DFT results

formula; space group; system; lab value; method; remark; result
Ba2 O6 Sn1 Ti1; Fm-3m, no. 225; -; -; PBE0; -; computed lowest direct band-gap energy E_dir 5.336 eV
ordered Mg0.5Zn0.5O; P3m1, no. 156; biaxial ε∥ = +1.6%, (0001) plane; Mg0.5Zn0.5O (alloy, P63mc): band gap = 4.5 eV (film); GLLB-SC; -; computed lowest direct band-gap energy E_dir 3.835 eV
ordered W0.25Mo0.75C; P6_3/mmc, no. 194; -; -; LDA; -; DOS near EF (about ±0.4 eV) 0.329 states/eV per atom
LiBiTeO6; Imma; -; -; MACE-MPA-0 (machine-learned potential); -; mean atomic volume 16.1 Å^3/atom
Nb5 Ti2; C2/m, no. 12; biaxial ε∥ = -1%, (001) plane; -; MACE-MPA-0 (machine-learned potential); -; "elastic strain energy 0.976 meV per atom; mean biaxial stress (tension positive) -0.879 GPa"
ordered Hg0.5Zn0.5Se; P-3m1, no. 164; -; -; PBEsol+D3(BJ); -; mean atomic volume 23.5 Å^3/atom
Mo1 N2 Zr1; P4/mmm, no. 123; -; -; MACE-MPA-0 (machine-learned potential); without LO-TO splitting; top zone-centre optical mode 419 1/cm
Al3P2As; Imm2; -1.5% uniaxial strain along [001]; -; GFN1-xTB (tight binding); -; "elastic strain energy 0.923 meV per atom; uniaxial stress σ (positive in tension) -0.898 GPa"
high-temperature clinoenstatite (MgSiO3); C2/c, no. 15; using the MgGeO3 cell parameters; -; PBE; -; "mean distance to the closest neighbouring atom 1.748 Å; average Si-site bond length (4 nearest neighbors) 1.682 Å"
hcp Fe; P6_3/mmc, no. 194; -; -; PBE; -; DOS near EF (about ±0.2 eV) 1.242 states/eV per atom
Cu1 Fe1 Li2 O4; I-4m2, no. 119; -; -; PBEsol; -; total magnetic moment per atom 0.48 μB per atom
ordered CoPdSi1.5Ge0.5; Pm, no. 6; -; -; PBE; -; average Co-site bond length (10 nearest neighbors) 2.600 Å
N2 Sn1 Ti1; R-3m, no. 166; P = 7.5 GPa; -; r2SCAN; -; "a-axis lattice constant 3.061 Å; unit cell dimension c 17.40 Å; D_calc 6.863 g/cm³; mean distance to the closest neighbouring atom 2.194 Å; average Ti-site bond length (6 nearest neighbors) 2.086 Å"
SrLa3VO8; Cmcm; -; -; r2SCAN; -; total magnetic moment per atom 0.00 μB per atom
SnSi3C2Ge2; Pmm2; +2.4% biaxial strain in the (100) plane; -; PBEsol; -; "a-axis lattice constant 3.716 Å; b 6.608 Å; unit cell dimension c 5.475 Å; D_calc 4.598 g/cm³; mean distance to the closest neighbouring atom 2.096 Å; smallest first-neighbour distance of carbon 1.930 Å"
Al5 Ti3; Pmmm, no. 47; -; -; MACE-MPA-0 (machine-learned potential); -; formation energy from the elements -0.41 eV atom⁻¹
Hf2 S3 Se3 Sn1; -; 2D form; -; GLLB-SC; -; direction-averaged hole mass mh (harmonic mean) 0.283 m_0
Ca2 O9 Sr1 Ti3; Cmmm, no. 65; P = 4 GPa; -; PBE; -; mean atomic volume 11.6 Å^3/atom
BiSc5Se2Te7; -; sheet; -; PBEsol; doubtful; ionization potential (IP) 5.48 eV
Mo1 Ni6 Si6; P6/mmm, no. 191; biaxial ε∥ = +2.4%, (0001) plane; -; optB86b-vdW; -; "elastic strain energy 14.76 meV per atom; mean biaxial stress (tension positive) 8.065 GPa"
2H-Au; -; biaxial ε∥ = +1%, (11-20) plane; -; PBE; -; strain component in the direction normal to (11-20) -2.043 %
Ga1 Sb1; R-3m, no. 166; -; Ga1 Sb1 (sphalerite, F-43m): density = 5.619 g/cm³; r2SCAN; -; "D_calc 5.458 g/cm³; mean distance to the closest neighbouring atom 2.567 Å; a-axis lattice constant 4.346 Å; unit cell dimension c 21.37 Å; average Sb-site bond length (4 nearest neighbors) 2.711 Å"
As1 Ga2 N1; P3m1, no. 156; under uniaxial strain of +2% in the [11-20] direction, other dimensions fixed; -; PBE; -; "mean distance to the closest neighbouring atom 2.120 Å; smallest first-neighbour distance of arsenic 2.382 Å; maximum distance from As to its first-shell neighbors 2.508 Å"
HfVN2; P-3m1; -; -; PET-OMat-S (machine-learned potential); -; "elastic stiffness coefficient c44 135.5 GPa; isotropic Poisson ratio (VRH) 0.259; aggregate compressional wave velocity VP 6.409 km s⁻¹; polycrystalline transverse sound velocity 3.655 km s⁻¹; θD from elastic constants 549.6 K"